Simulation summary

Crystal & Symmetry & Case & Functional & Remark & Result & experiment \\
\hline
AuCa$_2$ & #64 & uniaxially strained by +1% along [100], zero transverse strain & rMS-RPBEl & - & density of states within about 0.2 eV of the Fermi energy 0.761 states/eV per atom & - \\
Zn$_2$Y$_3$Sr & #123 & - & r²SCAN & - & resistivity ρ at 300 K 95 uOhm cm & - \\
K2LiSb & R3m & - & WC & - & theoretical bandgap energy 0.6 eV & - \\
MoTiSi$_4$C$_6$ & #25 & - & PBEsol & without LO-TO splitting & ω$_{max}$(Γ) 859 cm⁻¹ & - \\
Mg2ZnSe2Te & I-4m2 & - & HSE06 & - & electron effective mass m* 0.18 m₀ & - \\
double perovskite tricalcium tungstate & - & - & PBEsol & - & theoretical bandgap energy 3.2 eV & band gap = 3.6 eV (powder, diffuse reflectance) \\
BiMg$_2$N & #166 & - & r²SCAN+SOC & - & density of states within about 0.2 eV of the Fermi energy 0.116 states/eV per atom & - \\
In3Al2P5 & I-4m2 & - & PBEsol & - & electron effective mass m* 0.15 m₀ & - \\